Computed values

r2SCAN predicts that FeB-type LaSi in Pnma (no spin) has a bulk modulus of 70 GPa.
r2SCAN gives CGa2Nb3 in P4_132 a bulk modulus of 201 GPa.
r2SCAN gives Ca2IrO6Ru in C2/m a bulk modulus of 177 GPa.
r²SCAN+rVV10 gives CaSb4Te7 in P-3m1 a bulk modulus of 32 GPa.
r2SCAN predicts that Ag2Au2In in C2/c has a bulk modulus of 109 GPa.
OFR2 gives Al2GeZr in I4/mmm a bulk modulus of 113 GPa.
r2SCAN predicts that Na2Bi4O7 in C2/c has a bulk modulus of 18 GPa.
r²SCAN+rVV10 gives PbSnTe2 in P4/mmm a bulk modulus of 46 GPa.
r²SCAN+U gives alpha-Cu3O8V2 in P-1 a bulk modulus of 65 GPa. In experiments on Cu3O8V2 (P-1), the bulk modulus is 52 GPa (high-pressure synchrotron X-ray diffraction).
r2SCAN predicts that As2Be2Ca in P-3m1 has a bulk modulus of 75 GPa.
r2SCAN gives As2Zr3 in Pnma a bulk modulus of 133 GPa.
r²SCAN+U predicts that wolframite NiO4W has a bulk modulus of 175 GPa. As measured, it has a bulk modulus of 137 GPa (monoclinic wolframite, powder, high-pressure synchrotron XRD).
r2SCAN predicts that CScTa in P-3m1 has a bulk modulus of 146 GPa.
r2SCAN predicts that CuGe2P3 in Cc has a bulk modulus of 90 GPa. Measurements on CuGe2P3 (E1, F-43m) find a bulk modulus of 86.7 GPa.
PBEsol gives C2MoY in Pnma a bulk modulus of 213 GPa.
PBEsol gives antiperovskite Cr3GaN a bulk modulus of 262 GPa.
r2SCAN predicts that Ca2N2Zn in I4/mmm has a bulk modulus of 88 GPa.
PBEsol gives B6Ta3Ti2 in Cmmm a bulk modulus of 279 GPa.
r2SCAN gives KNa(OH)2 in I4/mcm a bulk modulus of 32 GPa.
r2SCAN gives CHf2N in R-3m a bulk modulus of 264 GPa.
r²SCAN+rVV10 predicts that berndtite (S2Sn) in P-3m1 has a bulk modulus of 36 GPa. Measurements on S2Sn (P-3m1) find a bulk modulus of 27.9 GPa.
r²SCAN+U predicts that Ba3O8Ti3 in P-1 has a bulk modulus of 135 GPa.
r2SCAN gives BaCoSi2 in Pmmn a bulk modulus of 77 GPa.
r²SCAN+rVV10 gives Br2S2Zr in C2/m a bulk modulus of 22 GPa.